| compound | space group | case | method | remark | result |
|---|---|---|---|---|---|
| Cu₂HgSiSe₂S₂ | C2, monoclinic | - | the study of doping limits (r²SCAN, against HSE06's band edges) | - | n-type pinning energy below the CBM 0.47 eV; p-type pinning energy relative to the VBM 0.03 eV |
| (211) cubic Laves phase ZrNi₂ surface | - | NSP calculation | DFT-r2SCAN | perhaps lowered by a distortion | surface energy per unit area 2.13 J/m2 |
| Ba2La3Si3O12F | P63/m | - | an estimate of Ce³⁺'s light (r²SCAN+U ΔSCF and a learned potential's force constants) | - | estimated Stokes shift of the Ce³⁺ emission 0.29 eV; estimated spectral width of each of the two luminescence bands of trivalent cerium at 300 K 221 meV |
| Hg₂CdTeSe₂ | Cmc2₁, orthorhombic | - | DFT-HSE06 | - | calculated energy band gap 0.46 eV |